DFT results

With DFT (r2SCAN), we obtain for AgPtHf4 [P4/mmm, tetragonal] a ⟨V_Bader⟩(Hf) of 17.5 Å³, a ⟨V_Bader⟩(Pt) of 24.0 Å³ and a ⟨V_Bader⟩(Ag) of 23.4 Å³. Calculations on Fe5Si3 [Im-3m, cubic] with DFT (r2SCAN) yield an average volume per atom of 10.4 Å3/atom. In the lab, Fe5Si3 (P63/mcm) shows a volume of 11.58 Å³/atom (diffraction). Calculations on InMn8Ta3 [P3m1, trigonal] with DFT (r2SCAN) (remark: metallic, and in good metals electrons carry most of the heat) yield a K/G of 1.08, a longitudinal sound velocity vL of 4.69 km s⁻¹, a vt of 3.02 km s⁻¹, a Debye velocity of 3.31 km s⁻¹, a ΘD of 406 K and a κ_min of 1.0 W/(m·K). Calculations on ordered In0.25Ga0.5Al0.25 [Pmmm, orthorhombic] with DFT (r2SCAN) yield a spectral reflectance R(λ) at 450 nm of 88 %, a spectral reflectance R(λ) at 550 nm of 88 %, a spectral reflectance R(λ) at 633 nm of 89 % and a spectral reflectance R(λ) at 650 nm of 89 %. With DFT (r2SCAN), we obtain for In3GdS6 [P21/m, monoclinic] a principal EFG component Vzz at the Gd site of 5.26 ×10²¹ V/m², a ηQ(Gd) of 0.67, a magnitude of the Gd quadrupole coupling constant of 161 MHz and a max. NQR freq. (Gd) of 86.6 MHz. Calculations on AgPd2La [Pmmn, orthorhombic] with DFT (r2SCAN) yield a CIELAB lightness L* of 72, a CIELAB a* of 0.00, a CIE b* of 1 and a metric chroma C*ab of 1. With DFT (r2SCAN), we obtain for TaPd3Au4 [C2/m] a CIELAB lightness L* of 83, a CIELAB a* of -3, a CIE b* of 0.00 and a metric chroma C*ab of 3. With hybrid DFT (HSE06), we obtain for PdCm2O4 [Cmce, orthorhombic] a computed E_gap of 1.26 eV. Calculations on Sn2AlTi5 [I4/mcm, tetragonal] with DFT (r2SCAN) yield an average volume per atom of 18.1 Å3/atom. With DFT (r2SCAN), we obtain for BiCuPtS3 [P212121] a G-modulus of 26.7 GPa, a tensile modulus of 71.3 GPa, a Poisson's ratio ν of 0.33, a ρ_calc of 7.72 g/cm^3, a K of 70.1 GPa and a universal anisotropy index A^U of 0.89. With r²SCAN+rVV10, we obtain for Bi4AgY2 [P-4m2, tetragonal] an E_form of -0.56 eV atom⁻¹. With r²SCAN+rVV10, we obtain for Ga2TeSe2 [I41md, tetragonal] a splitting of the top two valence bands of 0.00 eV.